DFT results

When O at the N position (O_N) (site 4 of 4) in Hf3Zr3N4 (Cm) (25% O-doped) is calculated with GGA-PBEsol, the mean density of states in a window of roughly ±0.4 eV centred on EF is 0.454 states/eV per atom. We ran HSE06@PBE on the (10-10) surface of wurtzite ZnTe (P63mc) (slab thickness = 7.4 Å) and found that its calculated bandgap is 2.63 eV. As measured, ZnTe (P63mc) has a band gap of 2.3 eV (nanostructure, micro-photoluminescence of single nanowires at room temperature). When the (001) surface of Ba2CuO3 (Immm) (19.4 Å film) is calculated with GGA-PBE, the surface formation energy is 0.46 J/m^2. When Ni at the Pt position (Ni_Pt) in PtHg4 (Im-3m) (1/5 substitution) is calculated with GGA-PBEsol, the mean density of states in a window of roughly ±0.4 eV centred on EF is 0.212 states/eV per atom. When Ti at the In position (Ti_In) (site 1 of 2) in In2Ga2AlP5 (Cm) (1/6 substitution) is calculated with SevenNet-0 (machine-learned potential), the energy of substitution is -1.00 eV. When the (100) surface of Si3GeSn2 (Imm2) (4.1 Å film, hydrogen-capped) is calculated with HSE06@PBE, the calculated direct gap Eg,dir is 2.112 eV. We ran GGA-PBEsol on the (010) surface of In3PAs2 (Imm2) (slab thickness = 12.8 Å) and found that its nearest-neighbor distance averaged over all atoms is 2.567 angstrom, its film thickness (nucleus to nucleus) is 11.16 angstrom and its shortest interatomic distance is 2.520 angstrom. When the (100) surface of LaCuSbO (P4/nmm) (slab thickness = 8.2 Å) is calculated with revPBE, the electron work function is 2.69 eV. When Ag substituting for Pb in Pd6ZnPb (P4/mmm) (1 in 4) is calculated with GGA-PBEsol, the energy of substitution is 1.11 eV. When ScInN2 (P4/mmm) is calculated with r²SCAN (remark: doubtful: it includes the strain energy of another functional's geometry), the E_form is -1.02 eV per atom. When a neutral missing In atom (v_In) in φ-AgIn2 (cell size N_atoms = 24) is calculated with r²SCAN, the mean density of states in a window of roughly ±0.4 eV centred on EF is 0.405 states/eV per atom. When a sheet of InTe (P63/mmc) (thickness of 2 layers) is calculated with LDA, the electron effective mass is 0.12 mₑ. We ran revPBE on Al6Ga2PAs7 (Cm) and found that its mixing energy relative to Ga8PAs7 and Al8PAs7 in the Cm structure is 4.169 meV per atom. When Li2TiO3 (Immm) is calculated with GGA-PBEsol, the unit-cell edge length a is 2.907 angstrom, the b-axis length is 3.944 angstrom and the unit-cell parameter c is 8.888 angstrom. When awaruite (Ni3Fe) is calculated with GGA-PBE, the total magnetic moment per atom is 1.18 Bohr magnetons per atom. When it is measured, the saturation moment per atom is 1.2 μB (Cu3Au type, 0 K, ordered state). When the (11-20) surface of AuAg (R-3m) (5.9 Å film) is calculated with PBE+rVV10L, the electron work function is 4.60 eV.